Q: What does MACE-MPA-0 (machine-learned potential) give for trigonal BeCd5S3Se3 (P3m1, #156)?
A: The E_form is -0.62 eV per atom.

Q: What does GW (G0W0@PBE) give for cubic PbTiO3 (lead titanium oxide) (Pm-3m, #221) (in the PbZrO3 lattice)?
A: The calculated direct gap Eg,dir is 2.716 eV.

Task: estimate the GW (G0W0@PBE) result for rhombohedral BaO3Ti (-3.6% [1-100] uniaxial strain).
Answer: calculated direct gap Eg,dir 4.659 eV
Experiment gives unstrained BaO3Ti (P4mm) a smallest direct gap of 3.05 eV (298 K, optical absorption).

Q: What does DFT (LDA) give for tetragonal BiCa2PSr (P4/mmm, #123) (remark: doubtful: the gap is so narrow that the bands may be crossed or inverted)?
A: The calculated band-gap energy is 0.11 eV.

Q: What does rev-vdW-DF2 give for trigonal CoBr2 (cobalt bromide) (P-3m1, #164)?
A: The cell volume per atom is 23.6 Å3/atom.

Q: What does DFT-PBE give for chalcopyrite CuGaSe2 (at p = 1 GPa)?
A: The cell volume per atom is 22.3 Å3/atom.
Experimentally, CuGaSe2 (I-42d) at ambient pressure has a volume of 21.76 Å³/atom (293 K, diffraction).

Task: estimate the DFT (LDA) result for HfZrN2 (P-6m2) (on the lattice of HfNbN2).
Answer: calculated band-gap energy 0.00 eV

Task: estimate the r2SCAN+SOC result for a two-dimensional crystal of S2SeTeZr2.
Answer: conduction band minimum below the vacuum level 5.01 eV